DFT results

Formula & Symmetry & System & Functional & Incompressibility [GPa] & expt. \\
\hline
thallium tantalum selenide & I4̄3m & - & r2SCAN+rVV10 & 26 & - \\
KTaP₂O₈ & R3̄ & - & r²SCAN & 18 & - \\
AuScSi & P6̄m2 & - & r²SCAN & 125 & - \\
CdCu₄Zr₃ & P4/mmm & - & r²SCAN & 122 & - \\
aluminum fluoride & Cmmm & - & r²SCAN & 114 & AlF3 (R-3c): bulk modulus 53.06 GPa (powder, 295 K, diamond-anvil X-ray diffraction) \\
ZrTa2V6 & P-3m1 & - & GGA-PBE & 171 & - \\
VSnF₈ & C2/m & - & r2SCAN+rVV10 & 59 & - \\
BeScSi & P6̄m2 & - & r²SCAN & 105 & - \\
In₂NiTe₄ & I4/m & - & r²SCAN & 22 & - \\
alpha-ferric oxide & R3̄c & - & r2SCAN+U & 215 & bulk modulus 207 GPa (corundum type (alpha), single crystal, single-crystal XRD compression) \\
scheelite cerium vanadate & - & - & r²SCAN & 132 & CeVO4 (zircon, I41/amd): bulk modulus 125 GPa (powder, 300 K, high-pressure synchrotron XRD) \\
LuLaF₆ & P2₁/m & - & r²SCAN & 105 & - \\
VPdBe & Pnma & - & r²SCAN & 175 & - \\
MnLiP & P4/nmm & - & r2SCAN+rVV10 & 55 & - \\
B2 nitinol & - & - & GGA-PBE & 160 & bulk modulus 140 GPa (B2) \\
AlGa₂Pt₄Pd & Pbam & - & GGA-PBE & 181 & - \\
Sc₂RbO₃F & P2₁/m & - & r2SCAN+rVV10 & 68 & - \\
CuNi₃Sc₂Si₄ & P4̄m2 & - & r²SCAN & 150 & - \\
1T-nickel ditelluride & P3̄m1 & - & r²SCAN & 44 & bulk modulus 53.3 GPa (synchrotron powder XRD at room temperature) \\
OsScGe & P6̄2m & - & r²SCAN & 180 & - \\
HfNb2Si & I-4 & - & r²SCAN & 168 & - \\
AlEu₂SiO₆ & P4/mmm & - & r²SCAN & 221 & - \\
Hg₂TlSbTe₄ & P3̄m1 & - & r2SCAN+rVV10 & 38 & - \\
BeRuSi & Fdd2 & - & GGA-PBE & 217 & - \\
Mg₂YbGd₂ & I4/mmm & - & GGA-PBE & 32 & - \\
Ga₄Nb₂La & I4/mmm & spin-unpolarized & r²SCAN & 116 & - \\
Ni₄HfSi₂ & P4₂/mnm & spin-unpolarized & r²SCAN & 205 & - \\
Tl₂ThPo₃ & C2/m & - & r2SCAN+rVV10 & 30 & - \\
Ti5Mo5Ge2B4 & I4 & - & r²SCAN & 221 & - \\
Rb5CuP2 & R-3m & - & r2SCAN+rVV10 & 21 & - \\
Pd4BiSb12 & P1 & - & r²SCAN & 69 & - \\
BeRu₂Re₃ & P6̄2m & - & r²SCAN & 328 & - \\